First-principles data

revPBE+D3 gives ThSi2-type USi2 (remark: in its own antiferromagnetic order) a net magnetization of 0.0 Bohr magnetons per atom.

BEEF-vdW predicts that CrF3 (space group R-3c) (remark: in its own antiferromagnetic order) has a net magnetization of 0.0 Bohr magnetons per atom.

rVV10 predicts that L21 GaMnRu2 (remark: in its own antiferromagnetic order) has a net magnetization of 0.0 Bohr magnetons per atom.

HSE06+D3 gives lacunar spinel Mo4GaS8 (space group F-43m) a net magnetization of 0.1 Bohr magnetons per atom.

optB86b-vdW gives alpha-Co2Si a net magnetization of 0.2 Bohr magnetons per atom.

r2SCAN+U+rVV10 gives CdI2-type TiCl2 (space group P-3m1) (remark: it relaxed far from the starting structure; in its own antiferromagnetic order) a net magnetization of 0.0 Bohr magnetons per atom.

HSEsol predicts that ilmenite-type TiNiO3 (remark: in its own antiferromagnetic order) has a net magnetization of 0.0 Bohr magnetons per atom. Measurements on it find a saturation moment per atom of 0.446 μB (in a saturating field, 1.5 K, pulsed-field magnetisation).

PBE0 gives braunite Mn7SiO12 a net magnetization of 1.4 Bohr magnetons per atom.

r2SCAN+rVV10 gives FePb4Sb6S14 (space group P21/c) (remark: in its own antiferromagnetic order) a net magnetization of 0.0 Bohr magnetons per atom.

LDA predicts that rhombohedral Sm (remark: 4f moments left out) has a net magnetization of 0.0 Bohr magnetons per atom.

PBE+D3 gives Heusler SnMnNi2 (space group Fm-3m) a net magnetization of 1.0 Bohr magnetons per atom. Experiment gives it a saturation moment per atom of 1.05 μB (L21, spontaneous magnetisation at 4.2 or 5 K).

r2SCAN+rVV10 gives Tb3Fe5O12 (space group Ia-3d) (remark: 4f moments left out) a net magnetization of 0.2 Bohr magnetons per atom. Experimentally, it has a saturation moment per atom of 0.91 μB (garnet, saturation moment at 0 K).

HSE06 predicts that C14 Cr2Ti (space group P63/mmc) has a net magnetization of 0.8 Bohr magnetons per atom.

LAK gives rock-salt EuSe a net magnetization of 3.5 Bohr magnetons per atom. Measurements on it find a saturation moment per atom of 3.38 μB.

BLYP predicts that C14 Fe2Nb has a net magnetization of 0.3 Bohr magnetons per atom.

LDA predicts that K3GdF6 (space group P21/c) has a net magnetization of 0.7 Bohr magnetons per atom.

RPBE predicts that orthorhombic FeGdO3 (remark: in its own antiferromagnetic order) has a net magnetization of 0.0 Bohr magnetons per atom. In experiments on it, the saturation moment per atom is 0.0098 μB (orthoferrite, in a saturating field, weak ferromagnetic moment of canted antiferromagnet).

HSE06 predicts that 1T-VSe2 (space group P-3m1) (remark: in its own antiferromagnetic order) has a net magnetization of 0.0 Bohr magnetons per atom.

RPBE predicts that GaY (space group Cmcm) has a net magnetization of 0.0 Bohr magnetons per atom.

HSE06+D3 gives VCuLiO4 (space group Imma) (remark: in its own antiferromagnetic order) a net magnetization of 0.0 Bohr magnetons per atom. Experiment gives it a saturation moment per atom of 0.1643 μB (single crystal, in a saturating field, along c, 1.3 K, pulsed-field magnetisation).

PBE+U predicts that CrPdO2 delafossite (remark: in its own antiferromagnetic order) has a net magnetization of 0.0 Bohr magnetons per atom.

B3LYP predicts that Cr2K3P3S12 (space group P21/c) (remark: it relaxed far from the starting structure; in its own antiferromagnetic order) has a net magnetization of 0.0 Bohr magnetons per atom.

HSE06+D3 gives Cr5B3 (space group I4/mcm) a net magnetization of 0.4 Bohr magnetons per atom.

AM05 gives CuSO4·5H2O (space group P-1) a net magnetization of 0.0 Bohr magnetons per atom.

AM05 gives A15 Nb3Ge (space group Pm-3n) a net magnetization of 0.0 Bohr magnetons per atom.

OFR2 predicts that cubic CrN (remark: in its own antiferromagnetic order) has a net magnetization of 0.0 Bohr magnetons per atom.

PBE0 gives Mn5Si3O12 (space group Ia-3d) a net magnetization of 1.1 Bohr magnetons per atom.

vdW-DF3-opt2 predicts that GaTi2 (space group P63/mmc) has a net magnetization of 0.0 Bohr magnetons per atom.

HSE06+D3 predicts that MnNaF3 (space group Pnma) (remark: in its own antiferromagnetic order) has a net magnetization of 0.0 Bohr magnetons per atom.

vdW-DF2 gives CoCO3 (space group R-3c) (remark: in its own antiferromagnetic order) a net magnetization of 0.0 Bohr magnetons per atom.

vdW-DF3-opt2 predicts that Ni (space group Fm-3m) has a net magnetization of 0.6 Bohr magnetons per atom. When it is measured, the saturation moment per atom is 0.606 μB (fcc, 0 K).

r2SCAN gives orthopyroxene MnGeO3 (remark: in its own antiferromagnetic order) a net magnetization of 0.0 Bohr magnetons per atom.